Relaxed structures from a DFT study of Rh on Cd's site in CdTe (F-43m)

They can include metastable forms and reference structures, such as a clean host or a free molecule. Learned potentials proposed many of the starting structures, and made any amorphous part.

A periodic cell (Cd63RhTe64, net moment 3 μB), relaxed in r2SCAN+rVV10:
128
Lattice="-13.0339 0 13.0339 0 13.0339 13.0339 -13.0339 13.0339 0" pbc="T T T"
Cd -3.231 0.001 3.231
Cd -13.046 9.812 3.237
Cd -9.782 6.526 3.255
Cd -3.261 6.514 3.261
Cd -6.519 9.778 3.262
Te -4.889 4.883 4.889
Te -8.146 8.143 4.888
Te -11.403 11.411 4.886
Te -14.659 14.663 4.888
Cd -6.517 -0.001 6.517
Cd -6.517 6.515 6.517
Cd -9.774 9.778 6.513
Cd -3.259 9.778 6.521
Cd -13.032 13.034 6.521
Cd -16.289 16.294 6.519
Cd -9.778 16.293 6.514
Te -8.145 4.883 8.145
Te -11.405 8.143 8.141
Te -4.887 8.144 8.146
Te -14.663 11.401 8.147
Te -8.143 11.408 8.142
Te -17.919 14.66 8.146
Te -14.66 17.926 8.146
Te -11.404 14.665 8.15
Cd -9.802 0.002 9.804
Cd -9.774 6.515 9.771
Cd -3.252 6.527 9.78
Cd -19.553 9.777 9.773
Cd -13.033 9.771 9.775
Cd -6.514 9.778 9.774
Cd -16.291 13.033 9.777
Cd -9.775 13.032 9.776
Cd -19.547 16.294 9.777
Cd -13.033 16.296 9.778
Cd -6.516 16.295 9.777
Te -11.403 4.883 11.402
Te -14.663 8.142 11.405
Te -8.144 8.143 11.402
Te -17.92 11.401 11.405
Te -11.404 11.4 11.404
Te -4.887 11.412 11.402
Te -21.177 14.662 11.409
Te -14.662 14.663 11.406
Te -8.151 14.666 11.405
Te -17.919 17.925 11.405
Te -11.406 17.929 11.406
Te -14.662 21.198 11.406
Cd -13.034 6.51 13.034
Cd -22.83 9.812 13.023
Cd -16.293 9.771 13.035
Cd -9.775 9.771 13.033
Cd -3.239 9.811 13.045
Cd -19.546 13.034 13.036
Cd -13.034 13.031 13.034
Cd -6.521 13.034 13.032
Cd -22.847 16.254 13.04
Cd -16.289 16.297 13.034
Cd -9.779 16.297 13.034
Cd -19.555 19.547 13.038
Cd -13.034 19.567 13.034
Rh -13.036 26.043 13.032
Te -24.544 14.554 14.556
Te -14.575 24.53 14.573
Te -14.665 4.883 14.664
Te -17.925 8.143 14.666
Te -11.405 8.141 14.663
Te -21.18 11.411 14.666
Te -14.664 11.4 14.664
Te -8.148 11.402 14.663
Te -17.916 14.667 14.663
Te -11.408 14.664 14.662
Te -4.889 14.662 14.659
Te -21.198 17.902 14.652
Te -14.662 17.929 14.662
Te -8.149 17.925 14.663
Te -17.915 21.192 14.658
Te -11.406 21.198 14.663
Cd -13.034 9.771 16.293
Cd -6.516 9.778 16.295
Cd -16.292 13.032 16.292
Cd -9.778 13.034 16.291
Cd -22.845 13.054 16.256
Cd -26.059 16.253 16.252
Cd -19.554 16.293 16.289
Cd -13.036 16.296 16.29
Cd -6.52 16.293 16.29
Cd -22.81 19.544 16.29
Cd -16.293 19.558 16.292
Te -14.665 8.143 17.924
Te -17.923 11.408 17.926
Te -11.405 11.402 17.921
Te -21.194 14.659 17.907
Te -14.664 14.665 17.918
Te -8.149 14.661 17.921
Te -24.448 17.901 17.902
Te -17.922 17.922 17.918
Te -11.408 17.926 17.921
Te -21.182 21.176 17.919
Te -14.659 21.193 17.913
Te -17.908 24.447 17.909
Cd -19.551 13.045 19.55
Cd -13.036 13.034 19.548
Cd -9.779 16.294 19.55
Cd -26.061 19.548 19.545
Cd -16.295 22.811 19.549
Cd -9.772 9.778 19.552
Cd -16.292 16.295 19.552
Cd -19.551 19.55 19.551
Cd -13.042 19.548 19.554
Te -14.665 11.411 21.183
Te -17.909 14.661 21.193
Te -11.408 14.663 21.181
Te -21.184 17.921 21.18
Te -14.656 17.903 21.198
Te -24.443 21.193 21.187
Te -17.921 21.176 21.182
Te -21.193 24.448 21.194
Cd -13.021 9.812 22.831
Cd -16.259 13.055 22.843
Cd -13.044 16.255 22.846
Cd -16.292 19.544 22.811
Cd -22.809 19.558 22.81
Te -17.905 17.903 24.448
Te -21.188 21.193 24.444
Te -14.559 14.556 24.542
Te -24.527 24.532 24.528
Cd -16.256 16.254 26.059
Cd -19.548 19.548 26.063

A periodic cell (Cd63RhTe64, charge +2, net moment 1 μB), relaxed in r2SCAN+rVV10:
128
Lattice="-13.0339 0 13.0339 0 13.0339 13.0339 -13.0339 13.0339 0" pbc="T T T"
Cd -3.243 3.229 0.022
Cd -9.8 9.822 0.029
Cd -13.007 9.813 3.249
Cd -3.263 0.053 3.267
Cd -0.022 3.233 3.252
Cd -6.531 3.277 3.265
Cd -9.777 6.524 3.257
Cd -3.258 6.508 3.258
Cd -6.504 9.758 3.266
Cd -9.761 13.011 3.277
Te -4.886 4.885 4.885
Te -8.149 8.143 4.886
Te -11.403 11.413 4.909
Te -14.655 14.66 4.91
Cd -6.516 0.013 6.517
Cd -9.766 3.278 6.499
Cd -3.268 3.279 6.535
Cd -13.036 6.523 6.513
Cd -6.52 6.511 6.515
Cd -16.289 9.783 6.525
Cd -9.766 9.756 6.534
Cd -3.273 9.754 6.498
Cd -6.518 13.028 6.517
Cd -9.78 16.302 6.533
Cd -13.03 13.033 6.558
Te -8.15 4.886 8.149
Te -4.891 8.14 8.146
Te -8.149 11.412 8.149
Te -17.922 14.664 8.149
Te -11.412 8.136 8.154
Te -14.668 11.401 8.157
Te -11.402 14.673 8.157
Te -14.657 17.931 8.151
Cd -9.769 0.06 9.768
Cd -13.007 3.24 9.777
Cd -6.503 3.279 9.768
Cd -16.286 6.521 9.78
Cd -9.777 6.508 9.778
Cd -3.26 6.524 9.776
Cd -19.544 9.785 9.78
Cd -13.03 9.778 9.783
Cd -6.534 9.756 9.766
Cd -0.031 9.816 9.789
Cd -16.286 13.044 9.783
Cd -9.783 13.033 9.784
Cd -3.275 13.006 9.757
Cd -13.037 16.298 9.785
Cd -6.529 16.301 9.781
Cd -9.783 19.566 9.784
Te -11.419 4.87 11.42
Te -14.662 8.146 11.406
Te -8.153 8.136 11.412
Te -17.911 11.402 11.402
Te -11.407 11.406 11.409
Te -4.906 11.412 11.403
Te -21.161 14.662 11.415
Te -14.661 14.669 11.409
Te -8.155 14.673 11.402
Te -17.92 17.931 11.412
Te -11.404 17.933 11.405
Te -14.654 21.199 11.416
Rh -13.043 0.019 13.04
Cd -9.784 3.236 13.013
Cd -19.555 6.523 13.031
Cd -13.033 6.536 13.034
Cd -6.513 6.523 13.038
Cd -16.284 9.778 13.037
Cd -9.782 9.777 13.032
Cd -3.246 9.813 13.008
Cd -19.513 13.034 13.038
Cd -13.034 13.038 13.034
Cd -6.555 13.031 13.03
Cd -16.285 16.299 13.032
Cd -9.785 16.297 13.036
Cd -13.036 19.54 13.034
Te -24.552 14.502 14.538
Te -14.529 24.597 14.532
Te -14.646 4.868 14.648
Te -17.914 8.137 14.656
Te -11.403 8.145 14.664
Te -21.165 11.415 14.664
Te -14.659 11.406 14.66
Te -8.156 11.4 14.668
Te -17.913 14.674 14.666
Te -11.407 14.669 14.662
Te -4.903 14.657 14.653
Te -21.2 17.903 14.657
Te -14.666 17.933 14.666
Te -8.15 17.93 14.657
Te -17.897 21.215 14.655
Te -11.418 21.199 14.654
Cd -9.777 6.521 16.288
Cd -13.036 9.777 16.285
Cd -6.521 9.783 16.288
Cd -16.284 13.034 16.284
Cd -9.782 13.043 16.285
Cd -19.537 16.304 16.287
Cd -13.032 16.298 16.284
Cd -16.285 19.567 16.286
Te -14.656 8.137 17.914
Te -17.92 11.412 17.917
Te -11.4 11.401 17.911
Te -21.185 14.68 17.916
Te -14.665 14.673 17.912
Te -8.146 14.662 17.919
Te -24.442 17.902 17.9
Te -17.917 17.94 17.918
Te -11.412 17.93 17.918
Te -21.179 21.182 17.918
Te -14.655 21.216 17.901
Te -17.904 24.445 17.906
Cd -9.777 9.783 19.541
Cd -13.037 13.033 19.512
Cd -16.286 16.303 19.537
Cd -13.032 6.522 19.554
Cd -19.548 19.56 19.552
Te -14.667 11.411 21.158
Te -17.915 14.678 21.185
Te -11.413 14.662 21.156
Te -21.182 17.94 21.185
Te -14.657 17.904 21.199
Te -24.447 21.22 21.205
Te -17.919 21.183 21.186
Te -21.198 24.447 21.198
Te -17.897 17.9 24.446
Te -14.531 14.501 24.54
Te -21.209 21.223 24.45
Te -24.583 24.627 24.572

A periodic cell (Cd26RhTe27, charge +3), relaxed in HSE06:
54
Lattice="9.7754 0 -9.7754 0 9.7754 -9.7754 9.7754 9.7754 0" pbc="T T T"
Te 11.161 11.195 -18.168
Te 18.016 18.074 -18.035
Te 14.644 14.633 -17.931
Te 11.384 8.152 -14.657
Te 14.648 11.398 -14.677
Te 11.394 14.633 -14.679
Te 17.906 14.639 -14.666
Te 14.652 17.877 -14.671
Te 8.146 11.379 -14.636
Cd 6.529 6.517 -13.018
Cd 9.775 9.772 -12.99
Cd 13.017 13.019 -13.033
Te 11.387 4.899 -11.406
Te 8.14 8.132 -11.41
Te 14.641 8.152 -11.401
Te 4.911 11.379 -11.403
Te 11.401 11.399 -11.41
Te 14.659 14.64 -11.415
Te 8.158 14.654 -11.391
Te 11.291 18.077 -11.306
Te 18.124 11.217 -11.198
Cd 9.771 6.555 -9.778
Cd 6.56 9.772 -9.776
Cd 12.984 9.77 -9.783
Cd 9.769 12.994 -9.782
Rh 9.749 19.426 -9.799
Cd 6.486 3.28 -9.69
Cd 3.281 6.501 -9.718
Te 8.145 4.9 -8.161
Te 11.4 8.132 -8.15
Te 4.892 8.154 -8.167
Te 8.14 11.399 -8.151
Te 14.629 11.381 -8.162
Te 11.375 14.656 -8.175
Cd 9.767 9.771 -6.566
Cd 6.454 0.091 -6.463
Cd 3.253 3.294 -6.527
Cd 9.671 3.271 -6.502
Cd 0.055 6.499 -6.49
Cd 6.489 6.521 -6.505
Cd 13.006 6.507 -6.543
Cd 3.253 9.714 -6.52
Cd 6.516 13.017 -6.535
Te 4.879 4.875 -4.896
Te 8.148 8.153 -4.91
Te 11.39 11.383 -4.926
Cd 3.309 0.093 -3.322
Cd 0.084 3.281 -3.293
Cd 6.509 3.295 -3.263
Cd 3.272 6.519 -3.283
Cd 9.705 6.497 -3.298
Cd 6.494 9.718 -3.282
Cd 3.269 3.27 -0.103
Cd 6.477 6.496 -0.069

A periodic cell (Cd26RhTe27, charge +2, net moment 1 μB), relaxed in HSE06:
54
Lattice="9.7754 0 -9.7754 0 9.7754 -9.7754 9.7754 9.7754 0" pbc="T T T"
Te 18.047 18.093 -18.075
Te 11.286 11.182 -18.033
Te 14.663 14.653 -17.94
Te 14.656 11.418 -14.669
Te 11.389 14.654 -14.661
Te 17.921 14.655 -14.678
Te 14.652 17.898 -14.673
Te 11.398 8.143 -14.646
Te 8.149 11.383 -14.641
Cd 6.521 6.511 -13.027
Cd 9.773 9.766 -13.002
Cd 13.015 13.03 -13.026
Te 11.38 4.852 -11.394
Te 8.139 8.122 -11.411
Te 14.628 8.138 -11.416
Te 4.905 11.382 -11.399
Te 11.394 11.398 -11.409
Te 8.152 14.664 -11.398
Te 14.648 14.655 -11.4
Te 18.019 11.166 -11.311
Te 11.246 18.092 -11.283
Cd 9.767 6.526 -9.783
Cd 6.547 9.765 -9.778
Cd 12.99 9.762 -9.788
Cd 9.765 13.013 -9.784
Cd 6.506 3.239 -9.74
Cd 3.247 6.548 -9.735
Te 8.156 4.853 -8.169
Te 4.9 8.145 -8.153
Te 11.393 8.121 -8.157
Te 8.139 11.397 -8.157
Te 14.627 11.381 -8.168
Te 11.376 14.666 -8.172
Cd 9.761 9.762 -6.561
Cd 6.484 0.079 -6.494
Cd 9.734 3.24 -6.512
Cd 3.248 3.289 -6.531
Cd 0.04 6.545 -6.52
Cd 6.506 6.49 -6.529
Cd 13.01 6.504 -6.54
Cd 3.282 9.735 -6.489
Cd 6.522 13.029 -6.536
Te 4.877 4.87 -4.897
Te 8.132 8.137 -4.926
Te 11.383 11.383 -4.927
Cd 3.277 0.08 -3.294
Cd 0.035 3.242 -3.275
Cd 6.512 3.288 -3.26
Cd 3.248 6.489 -3.264
Cd 9.721 6.539 -3.274
Cd 6.472 9.722 -3.305
Cd 6.507 6.541 -0.053
Cd 3.257 3.238 -0.04
Rh 9.764 9.774 -0.01

A periodic cell (Cd26RhTe27, charge +1, net moment 2 μB), relaxed in HSE06:
54
Lattice="9.7754 0 -9.7754 0 9.7754 -9.7754 9.7754 9.7754 0" pbc="T T T"
Te 18.078 17.975 -18.065
Te 11.276 11.298 -18.042
Te 14.663 14.677 -17.923
Cd 13.004 9.812 -16.318
Cd 16.287 13.046 -16.289
Te 11.419 8.149 -14.667
Te 8.176 11.385 -14.662
Te 14.66 11.407 -14.665
Te 11.408 14.677 -14.661
Te 17.916 14.678 -14.667
Te 14.663 17.965 -14.662
Cd 9.785 3.28 -13.029
Cd 6.517 6.553 -13.031
Cd 9.795 9.765 -13.015
Cd 16.318 9.812 -13.011
Cd 6.509 13.012 -13.038
Cd 13.038 13.046 -13.034
Te 11.409 4.893 -11.41
Te 8.152 8.142 -11.397
Te 14.674 8.15 -11.416
Te 4.883 11.383 -11.374
Te 11.413 11.404 -11.41
Te 8.144 14.624 -11.408
Te 14.659 14.679 -11.403
Te 18.04 11.309 -11.295
Te 11.251 17.978 -11.257
Cd 6.528 3.276 -9.764
Cd 13.018 3.271 -9.78
Cd 9.776 6.515 -9.774
Cd 6.534 9.765 -9.755
Cd 13.019 9.763 -9.792
Cd 9.778 13.015 -9.772
Rh 9.766 19.528 -9.783
Cd 3.251 6.522 -9.727
Te 11.398 8.14 -8.153
Te 14.669 11.381 -8.175
Te 8.141 4.893 -8.139
Te 4.879 8.151 -8.133
Te 8.138 11.404 -8.138
Te 11.411 14.622 -8.14
Cd 6.567 0.045 -6.557
Cd 3.273 3.233 -6.506
Cd 9.77 3.275 -6.524
Cd 0.05 6.516 -6.516
Cd 6.498 6.525 -6.497
Cd 13.037 6.551 -6.515
Cd 9.758 9.763 -6.532
Te 4.888 4.856 -4.887
Te 8.133 8.149 -4.881
Te 11.375 11.383 -4.887
Cd 3.281 6.525 -3.272
Cd 9.734 6.518 -3.255
Cd 3.214 0.047 -3.213
Cd 6.528 6.521 -0.04

A periodic cell (Cd26RhTe27, net moment 3 μB), relaxed in HSE06 with forces of up to 0.10 eV/Å left:
54
Lattice="9.7754 0 -9.7754 0 9.7754 -9.7754 9.7754 9.7754 0" pbc="T T T"
Cd 13.002 13.002 -19.543
Te 11.286 11.288 -18.046
Te 17.985 17.993 -17.986
Te 14.647 14.651 -17.933
Cd 9.765 6.552 -16.294
Cd 12.999 9.816 -16.327
Cd 9.788 13 -16.326
Cd 16.283 13.059 -16.281
Te 11.412 8.15 -14.664
Te 8.155 11.397 -14.653
Te 14.66 11.399 -14.666
Te 11.395 14.652 -14.679
Te 14.662 17.925 -14.663
Te 17.929 14.656 -14.649
Cd 6.521 6.532 -13.029
Cd 9.79 9.78 -13.019
Cd 16.322 9.816 -13.002
Cd 6.534 13.049 -13.02
Cd 19.542 13.006 -13.001
Cd 13.044 13.058 -13.044
Te 11.409 4.877 -11.411
Te 8.154 8.141 -11.397
Te 14.664 8.148 -11.411
Te 4.9 11.398 -11.398
Te 11.409 11.417 -11.407
Te 8.152 14.68 -11.399
Te 14.676 14.655 -11.396
Te 18.03 11.296 -11.291
Te 11.342 17.993 -11.337
Cd 3.257 6.55 -9.781
Cd 9.777 6.505 -9.773
Cd 16.298 6.549 -9.761
Cd 6.531 9.78 -9.761
Cd 13.023 9.776 -9.784
Cd 16.321 13.006 -9.779
Cd 9.778 13.051 -9.773
Rh 9.768 19.479 -9.782
Te 11.398 8.138 -8.15
Te 14.65 11.396 -8.152
Te 8.141 4.877 -8.139
Te 4.889 8.149 -8.136
Te 8.143 11.418 -8.14
Te 11.4 14.679 -8.148
Cd 6.531 0.022 -6.527
Cd 6.511 6.521 -6.503
Cd 13.035 6.525 -6.516
Cd 9.764 9.777 -6.526
Cd 13.022 13.047 -6.524
Te 4.887 4.866 -4.887
Te 8.139 8.148 -4.883
Te 11.395 11.396 -4.895
Cd 3.269 6.521 -3.266
Cd 9.793 6.55 -3.251
Cd 3.248 0.022 -3.242

A periodic cell (Cd26RhTe27, charge -1, net moment 2 μB), relaxed in HSE06:
54
Lattice="9.7754 0 -9.7754 0 9.7754 -9.7754 9.7754 9.7754 0" pbc="T T T"
Cd 13.009 12.983 -19.477
Cd 16.362 16.368 -19.509
Te 18.059 18.066 -18.064
Te 11.419 11.284 -17.903
Te 14.672 14.688 -17.941
Cd 19.509 16.375 -16.359
Cd 16.359 19.515 -16.351
Cd 13.069 9.778 -16.254
Cd 9.847 12.986 -16.31
Cd 16.297 13.082 -16.291
Cd 13.047 16.309 -16.282
Te 11.415 8.113 -14.654
Te 8.154 11.391 -14.667
Te 14.664 11.438 -14.662
Te 11.389 14.689 -14.653
Te 17.943 14.688 -14.668
Te 14.665 17.951 -14.661
Cd 6.509 6.529 -13.038
Cd 9.792 9.772 -13.042
Cd 6.527 13.023 -13.021
Cd 19.482 12.976 -13.003
Cd 13.037 13.082 -13.027
Cd 9.816 16.369 -12.969
Cd 12.969 19.514 -12.974
Te 11.386 4.818 -11.388
Te 8.152 8.14 -11.396
Te 14.653 8.111 -11.415
Te 17.912 11.264 -11.417
Te 4.874 11.391 -11.4
Te 11.413 11.403 -11.408
Te 8.147 14.665 -11.405
Te 14.658 14.687 -11.378
Te 11.261 18.065 -11.269
Rh 9.78 0.201 -9.772
Cd 9.777 6.494 -9.773
Cd 6.5 9.774 -9.764
Cd 13.052 9.773 -9.784
Cd 9.775 13.044 -9.774
Cd 16.327 12.973 -9.843
Cd 12.961 16.372 -9.816
Te 8.163 4.818 -8.163
Te 11.399 8.139 -8.153
Te 4.891 8.115 -8.138
Te 8.136 11.403 -8.143
Te 14.671 11.392 -8.149
Te 11.4 14.668 -8.147
Cd 6.536 6.472 -6.545
Cd 9.762 9.772 -6.506
Cd 13.024 13.03 -6.526
Te 4.888 4.86 -4.888
Te 8.132 8.11 -4.903
Te 11.396 11.392 -4.885
Cd 6.481 9.772 -3.296
Cd 3.236 6.471 -3.233

A periodic cell (Cd26RhTe27, charge -3), relaxed in HSE06:
54
Lattice="9.7754 0 -9.7754 0 9.7754 -9.7754 9.7754 9.7754 0" pbc="T T T"
Cd 12.943 12.952 -19.442
Cd 16.359 16.379 -19.42
Te 11.204 11.204 -18.155
Te 18.046 18.094 -18.052
Te 14.653 14.641 -17.947
Cd 12.938 9.943 -16.401
Cd 9.91 12.938 -16.411
Cd 19.422 16.382 -16.364
Cd 16.264 13.061 -16.259
Cd 13.031 16.261 -16.302
Cd 16.345 19.484 -16.349
Te 11.401 8.161 -14.724
Te 8.136 11.429 -14.698
Te 14.662 11.37 -14.672
Te 11.385 14.639 -14.691
Te 17.947 14.644 -14.654
Te 14.685 17.868 -14.685
Cd 9.779 9.797 -13.083
Cd 13.067 13.061 -13.074
Cd 13.023 6.596 -13.024
Cd 16.31 16.265 -13.03
Cd 9.914 16.376 -12.978
Cd 13.028 19.473 -13.021
Cd 16.392 9.942 -12.94
Cd 19.446 12.954 -12.94
Te 11.429 4.867 -11.429
Te 8.156 8.153 -11.401
Te 14.716 8.161 -11.401
Te 4.875 11.431 -11.436
Te 11.406 11.416 -11.411
Te 14.688 14.639 -11.398
Te 8.156 14.735 -11.403
Te 11.324 18.08 -11.32
Te 18.138 11.215 -11.211
Cd 16.402 12.945 -9.899
Cd 12.987 16.374 -9.91
Cd 9.782 6.471 -9.778
Cd 6.479 9.803 -9.779
Cd 13.078 9.798 -9.777
Cd 9.78 13.1 -9.776
Rh 9.795 19.444 -9.806
Te 4.846 8.158 -8.157
Te 11.401 8.152 -8.154
Te 11.406 14.736 -8.156
Te 8.136 4.857 -8.138
Te 8.149 11.416 -8.146
Te 14.686 11.432 -8.135
Cd 3.248 3.311 -6.537
Cd 6.546 6.587 -6.537
Cd 9.784 9.801 -6.472
Te 4.894 4.931 -4.891
Te 11.436 11.43 -4.87
Te 8.157 8.162 -4.841
Cd 6.548 3.307 -3.247

A periodic cell (Cd26RhTe27, charge -2, net moment 1 μB), relaxed in HSE06:
54
Lattice="9.7754 0 -9.7754 0 9.7754 -9.7754 9.7754 9.7754 0" pbc="T T T"
Cd 12.966 12.993 -19.46
Cd 16.37 16.349 -19.482
Te 18.103 18.03 -18.1
Te 11.29 11.285 -18.034
Te 14.664 14.674 -17.939
Cd 12.98 9.873 -16.357
Cd 9.875 13 -16.365
Cd 19.489 16.349 -16.366
Cd 16.411 19.482 -16.404
Cd 16.277 13.062 -16.279
Cd 13.065 16.318 -16.282
Te 11.407 8.141 -14.696
Te 8.153 11.411 -14.703
Te 14.665 11.388 -14.676
Te 11.413 14.673 -14.682
Te 17.93 14.679 -14.67
Te 14.672 17.983 -14.674
Cd 9.788 9.794 -13.074
Cd 13.062 13.059 -13.062
Cd 16.284 16.323 -13.06
Cd 13.031 6.557 -13.023
Cd 16.351 9.87 -12.993
Cd 19.469 13.005 -12.977
Cd 9.858 16.335 -12.985
Cd 12.937 19.475 -12.935
Te 11.413 4.873 -11.413
Te 14.699 8.145 -11.406
Te 8.155 8.16 -11.411
Te 4.855 11.407 -11.409
Te 11.417 11.409 -11.418
Te 8.141 14.657 -11.423
Te 14.676 14.677 -11.416
Te 18.021 11.302 -11.316
Te 11.251 17.999 -11.255
Cd 16.364 13.006 -9.87
Cd 12.984 16.34 -9.851
Rh 9.79 0.068 -9.812
Cd 9.785 6.508 -9.781
Cd 6.493 9.796 -9.777
Cd 13.075 9.794 -9.785
Cd 9.784 13.069 -9.78
Te 8.152 4.875 -8.153
Te 4.867 8.145 -8.159
Te 11.412 8.159 -8.154
Te 14.706 11.409 -8.155
Te 8.148 11.41 -8.146
Te 11.427 14.654 -8.137
Cd 3.28 3.248 -6.511
Cd 6.541 6.56 -6.538
Cd 9.783 9.795 -6.489
Te 4.898 4.904 -4.893
Te 8.161 8.143 -4.868
Te 11.412 11.41 -4.858
Cd 6.516 3.247 -3.267

A periodic cell (Cd26RhTe27, charge +1), relaxed in HSE06:
54
Lattice="9.7754 0 -9.7754 0 9.7754 -9.7754 9.7754 9.7754 0" pbc="T T T"
Te 18.146 18.195 -18.146
Te 11.437 11.118 -17.876
Te 14.691 14.708 -17.949
Cd 9.814 6.63 -16.341
Cd 9.825 12.976 -16.276
Cd 16.32 13.088 -16.315
Te 14.665 11.489 -14.66
Te 17.952 14.707 -14.687
Te 14.664 17.96 -14.662
Te 11.432 8.116 -14.603
Te 8.175 11.388 -14.628
Te 11.383 14.711 -14.631
Cd 6.513 6.528 -13.035
Cd 9.793 9.758 -12.992
Cd 6.532 13.051 -13.013
Cd 13.014 13.088 -13
Te 17.882 11.094 -11.455
Te 11.367 4.763 -11.368
Te 8.157 8.112 -11.391
Te 14.602 8.107 -11.432
Te 4.917 11.386 -11.373
Te 11.401 11.416 -11.4
Te 8.159 14.689 -11.394
Te 14.643 14.706 -11.367
Te 11.178 18.195 -11.182
Rh 9.772 0.291 -9.779
Cd 9.775 6.477 -9.774
Cd 16.349 6.629 -9.808
Cd 6.555 9.758 -9.756
Cd 12.995 9.754 -9.793
Cd 9.774 13.047 -9.776
Cd 16.3 12.957 -9.819
Cd 3.205 6.629 -9.735
Cd 3.261 12.969 -9.723
Te 8.182 4.762 -8.181
Te 11.392 8.109 -8.158
Te 8.149 11.417 -8.15
Te 14.631 11.382 -8.177
Te 11.389 14.687 -8.159
Te 4.942 8.117 -8.117
Cd 6.549 6.403 -6.557
Cd 9.758 9.756 -6.556
Cd 6.544 0.085 -6.538
Cd 13.042 6.53 -6.511
Cd 13.02 13.051 -6.535
Cd 3.379 9.699 -6.391
Te 8.118 8.107 -4.952
Te 4.886 4.841 -4.888
Te 11.376 11.384 -4.924
Cd 6.386 9.677 -3.391
Cd 9.733 12.964 -3.262
Cd 3.235 0.084 -3.234
Cd 3.22 6.402 -3.222
Cd 9.745 6.63 -3.206

A periodic cell (Cd26RhTe27, charge +3), relaxed in DD-RSH-CAM:
54
Lattice="9.7754 0 -9.7754 0 9.7754 -9.7754 9.7754 9.7754 0" pbc="T T T"
Te 11.142 11.179 -18.188
Te 18.021 18.092 -18.039
Te 14.644 14.633 -17.934
Te 11.385 8.155 -14.659
Te 14.648 11.393 -14.677
Te 11.391 14.633 -14.679
Te 17.908 14.639 -14.667
Te 14.652 17.875 -14.671
Te 8.148 11.379 -14.637
Cd 6.53 6.516 -13.017
Cd 9.776 9.772 -12.99
Cd 13.018 13.018 -13.035
Te 11.387 4.897 -11.405
Te 8.139 8.131 -11.411
Te 14.644 8.154 -11.402
Te 4.91 11.378 -11.401
Te 11.402 11.4 -11.411
Te 14.659 14.64 -11.412
Te 8.159 14.656 -11.39
Te 11.287 18.095 -11.301
Te 18.142 11.203 -11.18
Cd 9.772 6.555 -9.778
Cd 6.56 9.772 -9.775
Cd 12.984 9.769 -9.784
Cd 9.769 12.993 -9.783
Rh 9.748 19.415 -9.8
Cd 6.492 3.274 -9.694
Cd 3.277 6.506 -9.721
Te 8.146 4.899 -8.162
Te 4.89 8.156 -8.167
Te 14.629 11.38 -8.163
Te 11.374 14.658 -8.176
Te 11.401 8.131 -8.149
Te 8.139 11.4 -8.15
Cd 9.766 9.77 -6.566
Cd 6.454 0.092 -6.462
Cd 3.252 3.293 -6.529
Cd 9.676 3.264 -6.509
Cd 0.052 6.504 -6.494
Cd 6.49 6.521 -6.506
Cd 13.005 6.505 -6.543
Cd 3.246 9.721 -6.528
Cd 6.515 13.016 -6.534
Te 4.879 4.875 -4.896
Te 8.148 8.155 -4.908
Te 11.388 11.383 -4.925
Cd 3.31 0.094 -3.322
Cd 0.08 3.275 -3.288
Cd 6.51 3.294 -3.262
Cd 3.271 6.52 -3.282
Cd 9.708 6.503 -3.294
Cd 6.5 9.724 -3.275
Cd 3.263 3.264 -0.099
Cd 6.481 6.501 -0.066

A periodic cell (Cd26RhTe27, charge +2, net moment 1 μB), relaxed in DD-RSH-CAM:
54
Lattice="9.7754 0 -9.7754 0 9.7754 -9.7754 9.7754 9.7754 0" pbc="T T T"
Te 11.295 11.198 -18.026
Te 18.017 18.083 -18.044
Te 14.664 14.654 -17.941
Te 14.657 11.417 -14.668
Te 11.387 14.654 -14.66
Te 17.922 14.655 -14.679
Te 14.652 17.893 -14.673
Te 11.4 8.142 -14.648
Te 8.149 11.385 -14.642
Cd 6.519 6.51 -13.03
Cd 9.773 9.766 -13.004
Cd 13.016 13.032 -13.027
Te 11.379 4.847 -11.393
Te 8.138 8.121 -11.412
Te 14.629 8.137 -11.417
Te 4.904 11.384 -11.4
Te 11.395 11.398 -11.409
Te 8.152 14.666 -11.399
Te 14.648 14.656 -11.399
Te 18.009 11.183 -11.32
Te 11.276 18.084 -11.313
Cd 9.767 6.524 -9.783
Cd 6.544 9.766 -9.778
Cd 12.992 9.763 -9.788
Cd 9.765 13.016 -9.785
Cd 3.245 6.552 -9.742
Cd 16.283 13.01 -9.749
Te 8.157 4.848 -8.169
Te 4.899 8.144 -8.152
Te 11.394 8.12 -8.156
Te 8.139 11.398 -8.156
Te 14.628 11.383 -8.166
Te 11.377 14.668 -8.171
Cd 9.761 9.763 -6.558
Cd 6.479 0.074 -6.49
Cd 9.745 3.235 -6.515
Cd 3.246 3.287 -6.532
Cd 0.032 6.549 -6.522
Cd 6.508 6.49 -6.531
Cd 13.013 6.503 -6.538
Cd 3.277 9.746 -6.494
Cd 6.52 13.031 -6.536
Te 4.877 4.869 -4.897
Te 8.13 8.136 -4.924
Te 11.385 11.384 -4.927
Cd 3.282 0.074 -3.298
Cd 6.513 3.286 -3.258
Cd 3.246 6.489 -3.262
Cd 9.729 6.543 -3.272
Cd 6.476 9.731 -3.301
Cd 9.802 13.013 -3.273
Cd 3.254 3.233 -0.029
Cd 6.509 6.545 -0.046
Rh 9.764 9.757 -0.01
